First-principles data

[r2SCAN] Sr₂Pd₄AuGe₃ (P4̄m2, tetragonal): volume = 20.2 Å³ per atom
[r2SCAN] PtGeTe (Pbca): volume = 21.3 Å³ per atom
[r2SCAN] Sr2NiRh3 (R-3m): volume = 18.4 Å³ per atom
[r2SCAN] HoB4 (P4/mbm): volume = 10.0 Å³ per atom
[r2SCAN] VWMn₄ (F4̄3m, cubic): volume = 12.7 Å³ per atom
[r2SCAN] Ba₂Pt₂In (C2/c, monoclinic): volume = 27.6 Å³ per atom
[r2SCAN+rVV10] C6H6ClNO2 (P21/c): volume = 10.2 Å³ per atom; vs expt.: volume 11.17 Å³/atom (298 K, diffraction)
[r2SCAN] ScMgSn₄ (I4/mcm, tetragonal): volume = 25.2 Å³ per atom
[r2SCAN+rVV10] C₁₃H₈N₂O₅ (Fdd2, orthorhombic): volume = 10.2 Å³ per atom
[r2SCAN+rVV10] Sr₆Sn₂ON (Fm3̄m, cubic): volume = 27.5 Å³ per atom
[r2SCAN] PdSnSb (F4̄3m, cubic): volume = 23.4 Å³ per atom
[r2SCAN+rVV10] Cs₂ReO₂Cl₄ (I4/mmm, tetragonal): volume = 27.0 Å³ per atom
[r2SCAN] Mg₂ZnAl₉ (P4/mmm, tetragonal): volume = 16.8 Å³ per atom
[r2SCAN] Ca₇Mg₆Si₁₄ (P6/mmm, hexagonal): volume = 22.5 Å³ per atom
[r2SCAN] Li₄Sc₃USe₈ (R3̄m, rhombohedral): volume = 21.6 Å³ per atom
[r2SCAN] SrLaSi₄N₇ (P6₃mc, hexagonal): volume = 12.6 Å³ per atom
[r2SCAN+U] Na₄FeRhO₆ (C2, monoclinic): volume = 11.0 Å³ per atom
[r2SCAN] BaPtCuZn (R3m, rhombohedral): volume = 23.1 Å³ per atom
[r2SCAN+rVV10] La₂AgAs (Cmcm, orthorhombic): volume = 29.8 Å³ per atom
[r2SCAN] La₃In (P6₃/mmc, hexagonal): volume = 33.0 Å³ per atom; vs expt.: La3In (Pm-3m): volume 32.88 Å³/atom (diffraction)
[r2SCAN+U] Mo(S₂O₅)(SO₄) (Cc, monoclinic): volume = 14.9 Å³ per atom
[r2SCAN+rVV10] SiAsH (Pm, monoclinic): volume = 17.4 Å³ per atom
[r2SCAN] Sr₆SnSi₂ (Immm, orthorhombic): volume = 35.9 Å³ per atom
[r2SCAN+U+rVV10] MnNp2Cl8 (C2/m): volume = 25.6 Å³ per atom